Calculated properties

| compound | space group | case | expt. | method | remark | result |
|---|---|---|---|---|---|---|
| CsIrS2 | P63/mmc | - | - | DFT (r2SCAN) | - | K0 76 GPa |
| Na₃VTe₄ | #160 | external pressure of 3 GPa | - | DFT (PBEsol) | - | volumetric change -10.52 % |
| Sc2S2Se | Immm | +3% shear strain between [001] and [100] | - | WC | - | calculated band gap Eg 1.16 eV |
| MnFeGeO4 | Imma | - | - | PBE+U | - | largest local magnetic moment (spin contribution) 4.610 Bohr magnetons |
| ordered Sn₀.₃₇₅Ge₀.₆₂₅Se | #8 | Cm-type order, 25% pairs of dissimilar atoms | - | rev-vdW-DF2 | - | V/N 25.0 Å^3/atom |
| C₁₂H₁₆CdN₂O₈ | #12 | - | volume 9.86 Å³/atom (293 K, diffraction) | r²SCAN+D3(BJ) | - | V/N 9.4 Å^3/atom |
| Zr₂AuGa₃ | #166 | ε_biax = +2.4% in the (112̄0) plane | - | DFT (r2SCAN) | doubtful | energy relative to the unstrained structure 15.39 meV atom⁻¹ |
| ZrTi2Si3 | I4/mmm | - | - | SevenNet-l3i5 (machine-learned potential) | - | elastic stiffness c44 36.83 GPa; VRH Poisson's ratio 0.330; polycrystalline longitudinal sound velocity 6.410 km s⁻¹; shear sound speed (polycrystalline) 3.232 km s⁻¹; Debye temperature from elastic constants 415.6 K |
| HfV₆Mn₂ | #12 | - | - | r²SCAN+rVV10 | - | DOS near EF (about ±0.2 eV) 0.974 states/eV per atom |
| TaMoS₂Se₂ | - | 2D sheet | - | MVS | - | DOS near EF (about ±0.2 eV) 0.454 states/eV per atom |
| Pb₂SnHgS₄ | #10 | using the Pb₂SnHgSe₄ cell parameters | - | hybrid DFT (HSE06) | - | calculated band gap Eg 0.00 eV |
| LaHgGa | #194 | - | - | hybrid DFT (HSE06) | without LO-TO splitting | maximum zone-center phonon frequency (no LO-TO splitting) 172 1/cm |
| ordered HgTe₀.₅S₀.₅ | #1 | [100] axis strained uniaxially by +1.2% | - | hybrid DFT (HSE06) | - | calculated band gap Eg 1.28 eV |
| SO₃ | #114 | external pressure of 2 GPa | SO3 (γ, Pna21) at ambient pressure: density 2.29 g/cm³ | r²SCAN+D3(BJ) | - | unit-cell edge length a 9.019 Å; unit cell dimension c 4.702 Å; ρ_calc 2.781 g/cc; nearest-neighbor distance averaged over all atoms 1.453 Å; average distance from the S site to its 4 nearest neighbors 1.513 Å |
| Ir₄Ru₅Ni | #123 | - | - | DFT (PBEsol) | - | V/N 13.4 Å^3/atom |
| Ge2SiN4 | I-42d | -2% uniaxial strain along [001] | - | hybrid DFT (HSE06) | - | calculated band gap Eg 4.33 eV |
| β-As2Te3 | R-3m | - | As2Te3 (C2/m): volume 28.25 Å³/atom (diffraction) | DFT-LDA | - | V/N 26.4 Å^3/atom |
| BeZn₃Se₄ | #215 | [001] axis strained uniaxially by -3% | - | DFT (r2SCAN) | - | electron band mass 0.16 m_0 |
| SbInO3 | Pnma | - | - | GAM | - | V/N 14.4 Å^3/atom |
| Fe2O | P-3m1 | - | - | WC | - | DOS near EF (about ±0.2 eV) 0.852 states/eV per atom; mean carrier speed at the Fermi energy 2.297 10⁵ m/s; spin polarization P close to the Fermi level -82.39 %; largest local magnetic moment (spin contribution) 3.097 Bohr magnetons |
| BScN₂ | #164 | - | - | DFT (r2SCAN) | - | mh* (harmonic average over directions) 0.619 m_0 |
| CrPtF₆ | #2 | ferromagnetic (100) planes stacked antiferromagnetically | - | hybrid DFT (HSE06) | - | largest local magnetic moment (spin contribution) 2.549 Bohr magnetons |
| Sr₂BaBN₃ | #123 | - | - | hybrid DFT (HSE06) | doubtful: it includes the strain energy of another functional's geometry | formation energy per atom -0.87 eV/atom |
| ordered HgS₀.₂₅Te₀.₇₅ | #215 | ε_biax = -0.75% in the (001) plane | - | hybrid DFT (HSE06) | - | calculated band gap Eg 0.00 eV |
| PbFe₂ZrO₆ | #155 | - | - | DFT (r2SCAN) | - | ρ_calc 7.159 g/cc; nearest-neighbor distance averaged over all atoms 2.025 Å; unit-cell edge length a 5.520 Å; unit cell dimension c 13.35 Å; average distance from the Fe site to its 6 nearest neighbors 2.030 Å |
| In2CO | R-3m | - | - | hybrid DFT (HSE06) | - | DOS near EF (about ±0.2 eV) 0.069 states/eV per atom |
| Nb₂Ag | #65 | - | - | DFT (PBEsol) | - | K0 169 GPa |
| Mg₂CrAsO₆ | #63 | - | - | DFT (r2SCAN) | - | net spin moment 0.00 μ_B/atom |
| C₈H₁₄O₆Te₂ | #2 | - | - | HSE06+D3 | - | V/N 9.6 Å^3/atom |
| Fe₉Pt | #187 | using the Ru₉Pt cell parameters | - | WC | - | net spin moment 2.45 μ_B/atom |
| Sc₂AgCu₂ | #139 | - | - | DFT (r2SCAN) | - | DOS near EF (about ±0.2 eV) 0.523 states/eV per atom; polycrystalline shear modulus in the Voigt-Reuss-Hill approximation 38.41 GPa; VRH Young's modulus 102.1 GPa; elastic stiffness c11 136.6 GPa; elastic stiffness c12 77.66 GPa; elastic stiffness c13 85.95 GPa |
| Ir₂AgCuAl₆ | #156 | - | - | DFT (r2SCAN) | - | formation energy per atom -0.53 eV/atom |